BGaP2Si4 in I-4, no. 82 by PET-OMat-S+D3(BJ) (machine-learned potential) -> volume 17 Å³/atom
InSnZn in F-43m, no. 216, (110) surface plane, d_slab = 13.9 Å by r2SCAN -> mean distance to the nearest neighbour 2.839 Å, distance between the film's outermost nuclei 11.97 Å, shortest distance between two atoms 2.791 Å
Al2GaMgZn in I4mm, no. 107, lead on the magnesium site (PbMg), 1 out of 5 by HSE06 -> substitution energy 0.7 eV
Ta2TiSi3C6 in P3m1, neutral Si vacancy (site 1 of 3), 36-atom cell by r2SCAN+D3(BJ) -> density of states within about 0.4 eV of the Fermi level 0.356 states/eV per atom
CaFeO5Sb in C2/c, no. 15, cadmium on the iron site (CdFe), 1 out of 4 by r2SCAN+rVV10 -> substitution energy 3.0 eV
CGe2La2Mn2 in C2/m, no. 12, (010) surface plane, d_slab = 4.1 Å by MACE-MPA-0 (machine-learned potential) -> surface energy 1.3 J/m2
Zr2PdGe2 in P4/mbm, neutral Ge vacancy, 30-atom cell by PBEsol+DMFT -> largest lasting moment of a d shell in the paramagnet 0.013 μB, largest instantaneous moment of a d shell 0.791 μB
CuAu2Te4 in C2/m by PET-OMAD-S (machine-learned potential) -> lowest optical phonon at the zone centre (negative if imaginary) 38.70 cm⁻¹
In5PS3Sb2 in Pmm2, no. 25 by LDA (remark: doubtful: it includes the strain energy of another functional's geometry) -> energy of formation -0.3 eV/atom
AlCaN3Si in P21, no. 4, neutral oxygen in an interstitial position (O_i), calculated in a cell of 36 atoms by GW (G0W0 from r2SCAN) -> calculated widest gap near the Fermi level 5.588 eV, calculated gap between filled and empty levels 5.588 eV; vs observed: undoped AlCaN3Si (orthorhombic, Cmc21): band gap = 4.91 eV
AgSbSe3 in C2/m, no. 12 by r2SCAN+SOC -> density of states within about 0.2 eV of the Fermi level 0.514 states/eV per atom
Al4U in Imma, no. 74, (100) surface plane, d_slab = 6.5 Å by SevenNet-l3i5 (machine-learned potential) (remark: not the ground state) -> surface energy 1.2 J/m2
TiSn2TaS8 in P2/m, sheet, 1 layer by rVV10 (remark: doubtful: the cells may differ in a second way, such as a distortion that only some of them made, so their differences needn't come from the stated change) -> work function 5.9 eV
BPt in P-3m1, no. 164, (10-10) surface plane, d_slab = 13.3 Å by MS-B86bl (remark: doubtful) -> work function 5.3 eV
stannite CdCu2S4Sn in I-42m, no. 121, calcium on the copper site (CaCu), 1 out of 8 by LDA -> calculated widest gap near the Fermi level 0.461 eV, calculated gap between filled and empty levels 0.000 eV; vs observed: undoped CdCu2S4Sn (tetragonal, I-42m): band gap = 1.4 eV
Cu2O2Sr in I41/amd, no. 141, phosphorus on the oxygen site (PO), 1 out of 20 by r2SCAN+rVV10 (remark: doubtful: it includes the strain energy of another functional's geometry) -> substitution energy 4.0 eV
PtZn3 in Pmmn, no. 59, cobalt on the platinum site (CoPt), 1 out of 8 by HSE06 -> density of states within about 0.4 eV of the Fermi level 0.238 states/eV per atom
Ag2TeI4 in I4/m by HSE06 -> calculated smallest direct gap 2.506 eV
LiMnO2 in Fddd, no. 70 by B3LYP -> calculated widest gap near the Fermi level 3.795 eV, calculated gap between filled and empty levels 3.795 eV, largest spin moment on one atom 3.397 μB; vs observed: LiMnO2 (Pmmn): ordered moment = 3.69 μB (for Mn, at 11 K, by neutron diffraction, on a powder)
Y2Ge3 in Immm, neutral Ge vacancy (9-fold site), 25-atom cell, Y-rich by LDA (remark: doubtful: it includes the strain energy of another functional's geometry) -> defect formation energy 0.1 eV
Ca3CrN3 in Cmcm, no. 63, (001) surface plane, d_slab = 5.0 Å by HSE06 -> largest spin moment on one atom 0.110 μB
ordered WSSe0.5Te0.5 in P3m1, no. 156, polonium on the tellurium site (PoTe) (site 1 of 2), 1 out of 8 by r2SCAN+rVV10 -> substitution energy 0.7 eV
NiAs-type MgTe in P63/mmc, As substituting for Mg, 1 in 24 by BLYP -> calculated widest gap near the Fermi level 1.176 eV, calculated gap between filled and empty levels 0.000 eV; vs observed: undoped MgTe (zincblende, F-43m): band gap = 3.4 eV (direct, low temperature)
GaMg8 in I4/mmm, no. 139 by PBEsol -> bulk modulus 40 GPa